With PBE0, we obtain for BaSr2WO6 in R3, No. 146 a net moment of 0.00 μB per atom.
With r2SCAN meta-GGA, we obtain for LaUN2 in R-3m a volume of 16.3 Å³ per atom.
With r²SCAN+rVV10, we obtain for ZnInAlTe4 in I-4, No. 82 a net moment of 0.00 μB per atom.
With HSE06 hybrid DFT, we obtain for InI in P4/nmm, No. 129 a calculated least direct gap of 1.47 eV.
Calculations on LiNiO2 in C2, No. 5 with r²SCAN+U+rVV10 yield an energy of formation of -1.49 eV per atom. Measurements on LiNiO2 (R-3m) find a formation enthalpy of -593.2 kJ/mol (powder, 298 K, high-temperature oxide melt drop solution calorimetry).
With HSE06 hybrid DFT, we obtain for Rb2CaCl4 in I4/mmm, No. 139 a calculated band gap of 6.27 eV.
Calculations on BiAu3Se3 in R3c with r²SCAN+D4 yield an energy of formation of -0.17 eV per atom.
With r2SCAN meta-GGA, we obtain for LiPdBe in P4/nmm, No. 129 an energy of formation of -0.28 eV per atom.
Calculations on LiNdS2 in Pm (gap: HSE06, wavelength: 589, thickness: 500) with DFT (PBE) (remark: 4f levels left out) yield a calculated Kane energy of the transition across the least direct gap of 0.01 eV.
With r2SCAN meta-GGA, we obtain for Ca13Pt2Cd2 in Immm, No. 71 a volume of 33.7 Å³ per atom.
With vdW-DF-cx, we obtain for tellurobismuthite (Bi2Te3) a volume of 34.2 Å³ per atom. As measured, it has a volume of 33.87 Å³/atom (diffraction).
Calculations on Cs2KCu3F12 in C2/m, No. 12 with r2SCAN meta-GGA yield a density of 4.24 g/cm³, an energy above competing phases of -15 meV/atom and a cohesive energy of 3.57 eV/atom.